LiBiV4O12 (space group P-1), at 7.5 GPa by LDA => theoretical band gap 1.27 eV
tetragonal TaNb₃C₂N₂ (space group I4/mmm), -1% (001) biaxial strain by r2SCAN => electronic DOS in a window of about ±0.2 eV centered on the Fermi energy 0.389 states/eV per atom, E_strained − E_unstrained 5.540 meV per atom, average in-plane stress (σxx + σyy)/2 (tensile > 0) -8.323 GPa
SnSb2Te4, sheet by LDA => ionisation energy 5.01 eV
monoclinic Ti₃SiSe₈ (space group C2/m) by PBE => electronic DOS in a window of about ±0.4 eV centered on the Fermi energy 0.361 states/eV per atom
rock-salt LiCl (space group Fm-3m) by SevenNet-l3i5 (machine-learned potential) => average volume per atom 17.2 Å³/atom; vs experimental value: volume 17.00 Å³/atom (diffraction)
hexagonal RbAu₄Cd₆ (space group P6̄m2) by vdW-DF (remark: doubtful: it includes the strain energy of another functional's geometry) => formation energy -0.21 eV atom⁻¹
CaSn3Se2S2 (space group P4/mmm), -2% biaxial strain in the (001) plane by LDA => E_strained − E_unstrained 10.68 meV per atom, average in-plane stress (σxx + σyy)/2 (tensile > 0) -3.725 GPa
tetragonal Pb₂ZrTiO₆ (space group P4/mmm) by LDA => wavenumber of the lowest-lying optical phonon at the Brillouin zone centre (negative if imaginary) -196.4 cm^-1
chalcopyrite CuAlS₂, uniaxial strain ∥ [001]: -1% by PBE => unit-cell edge length a 5.369 angstrom, c 10.46 angstrom, crystal density 3.405 g/cc, mean nearest-neighbor separation 2.294 angstrom, shortest Al–X distance (X in the first shell) 2.282 angstrom, d_max from Al to its first coordination shell 2.282 angstrom; vs experimental value: unstrained CuAlS2 (I-42d): a = 5.323 Å, density 3.45 g/cm³
delafossite PtCoO₂ by MACE-MPA-0 (machine-learned potential) => average volume per atom 10.9 Å³/atom
monoclinic Hf₃Co₂Cu₂Sn₄ (space group C2/m) by PBE => formation energy -0.20 eV atom⁻¹
awaruite (FeNi₃) by PBEsol => compression modulus 223 GPa
monoclinic BaCaCd₄Sb₄ (space group P2/m), uniaxial strain ∥ [010]: +1.5% by PBE (remark: doubtful) => electronic DOS in a window of about ±0.2 eV centered on the Fermi energy 0.034 states/eV per atom
tetragonal B₅P₂As₂Sb (space group I4̄m2) by GFN1-xTB (tight binding) => wavenumber of the lowest-lying optical phonon at the Brillouin zone centre (negative if imaginary) 97.23 cm^-1
ZnTiNiO4 (space group Imma) by PBE => net spin moment 0.29 Bohr magnetons per atom
cubic Ta₂MoCd (space group Fm3̄m) by r2SCAN => Fermi-level density of states 0.187 states/eV per atom, average Fermi velocity 2.508 10⁵ m/s